Simulation summary

Compound	Space group	System	Method	Remark	Result	lab value
ordered Sb2Se1.5Te1.5	Pm	-1% [100] uniaxial strain	PET-OMAD-S+D3(BJ) (machine-learned potential)	-	energy relative to the unstrained cell 0.332 meV/atom; uniaxial stress, positive in tension -0.389 GPa	-
Na2CuBi	Fm-3m	at 8 GPa	PBE+D3(BJ)	-	density of states within about 0.2 eV of the Fermi level 0.392 states/eV per atom; mean Fermi velocity 6.492 10⁵ m/s	-
ordered W0.25Mo0.75Te2	Pmm2	-	rev-vdW-DF2	doubtful	mean electron effective mass 0.49 m_e	-
hexagonal diamond Si	P63/mmc	+0.5% uniaxial strain along [1-100]	PW91	without LO-TO splitting	highest zone-center phonon frequency 497 cm-1	unstrained Si (4-layer polytype, P63/mmc): highest zone-centre phonon 516 cm⁻¹ (powder, Raman at room temperature)
ordered InBr0.5I0.5	Cm	+2% (001) biaxial strain	PET-OMAD-S (machine-learned potential)	-	energy relative to the unstrained cell 2.082 meV/atom; mean in-plane stress, positive in tension 0.491 GPa	-
SiGe5N8	Cc	-2.4% biaxial strain in the (001) plane, other dimensions held	r²SCAN	doubtful	hole mass (harmonic mean over directions) 1.670 m_e	-
Pb3Sn2TiO9	Pm	+0.8% biaxial strain in the (001) plane	HSE03	-	calculated band gap 2.77 eV	-
ordered Ta0.5Nb0.5Ga3	P4/mmm	+1.5% (001) biaxial strain	r²SCAN	-	lattice constant a 3.846 Å; lattice constant c 8.633 Å; density 9.000 g/cm³; mean distance to the nearest neighbour 2.720 Å; shortest distance from Ta to its first shell of neighbours 2.720 Å; longest distance from Ta to its first shell of neighbours 2.887 Å	-
Pd2RuPtSi8	Pmm2	-	GGA-PBE	-	density of states within about 0.4 eV of the Fermi level 0.233 states/eV per atom	-
MnO	P42/mmc	same cell size and shape as CuO	PBE+U	-	density of states within about 0.2 eV of the Fermi level 0.409 states/eV per atom; mean Fermi velocity 3.691 10⁵ m/s; spin polarisation near the Fermi level 33.71 %; largest spin moment on one atom 4.019 μB	unstrained MnO (phase not stated): ordered moment 4.58 μB (for Mn, type-II antiferromagnetic phase)
ordered Sn0.5Ge0.5	Imm2	-	LDA	-	density of states within about 0.2 eV of the Fermi level 0.118 states/eV per atom	-
LaYTe6	Amm2	-0.5% (001) biaxial strain	LDA	-	density of states within about 0.2 eV of the Fermi level 0.261 states/eV per atom; energy relative to the unstrained cell 0.570 meV/atom; mean in-plane stress, positive in tension -0.796 GPa	-
WF3	R-3c	-	GGA-PBEsol	-	density 6.348 g/cm³; mean distance to the nearest neighbour 2.018 Å; lattice constant a 5.358 Å; lattice constant c 15.21 Å; mean distance from the W site to its 6 nearest neighbours 2.018 Å	-
GeSi2N4	P21/m	+0.8% (001) biaxial strain	PET-MAD-S 1.6 (machine-learned potential)	-	volume 11.1 Å³/atom	-
Ge2Si	C2/m	-	GGA-PBE	-	bulk modulus 69 GPa	-
H2Sb2HfO6	P-3m1	-	GW (G0W0 from PBE)	-	calculated band gap 4.70 eV	-
GaAlAsSb	P3m1	-1.5% biaxial strain in (0001), no Poisson relaxation	GGA-PBE	-	calculated band gap 0.00 eV	-
OsRuAl4	C2/m	+2.4% shear strain between [010] and [100]	GGA-PBEsol	-	lowest optical phonon at the zone centre (negative if imaginary) 130.9 cm⁻¹	-
Rb2MnF6	Fm-3m	+0.8% biaxial strain in the (111) plane	HSEsol	-	calculated band gap 5.57 eV	-
MgZn2O3	I-4m2	+2.4% biaxial strain in the (001) plane, other dimensions held	rigid-ion Morse (force field)	without LO-TO splitting	highest zone-center phonon frequency 606 cm-1	-
Cu2WS4	-	two-dimensional (2D) nanosheet	GGA-PBEsol	without LO-TO splitting	highest zone-center phonon frequency 453 cm-1	-
In3NAs2	P3m1	-	GGA-PBEsol	-	volume 23.6 Å³/atom	-
Cs2NaSbCl6	P4/mmm	P4/mmm order with 67% unlike pairs	GGA-PBEsol	-	volume 31.0 Å³/atom	-
HfSiO4	R-3m	+1.5% biaxial strain in the (0001) plane, other dimensions held	r²SCAN	-	calculated band gap 5.27 eV	unstrained HfSiO4 (amorphous): band gap 6.0 eV
ordered Hf0.5Zr0.5Se2	R-3m	-	GGA-PBEsol	-	formation energy -1.06 eV/atom	-
cubic perovskite CsCaBr3	-	at 6 GPa	LDA	-	calculated smallest direct gap 4.589 eV	-
BiSb3Se3Te3	-	two-dimensional (2D) nanosheet	GGA-PBEsol	doubtful	ionization energy 5.54 eV	-
TiVSiGe	Pm	-	LDA	-	volume 13.8 Å³/atom	-
DyTaO4	P2/c	-2% uniaxial strain along [010]	GGA-PBEsol	not the ground state	largest spin moment on one atom 4.844 μB; energy relative to the unstrained cell 2.639 meV/atom; uniaxial stress, positive in tension -3.267 GPa	-
ScGaAl2N4	P-42m	-1.6% (001) biaxial strain	GGA-PBEsol	-	energy relative to the unstrained cell 4.001 meV/atom; mean in-plane stress, positive in tension -3.455 GPa	-
ordered Ta0.5Nb0.5C	P-6m2	-	GGA-PBEsol	-	volume 12.9 Å³/atom	-
BiI	Pm-3m	-	PET-OMAD-S (machine-learned potential)	doubtful: it includes the strain energy of another functional's geometry	energy relative to the C2/m structure 458.0 meV/atom	-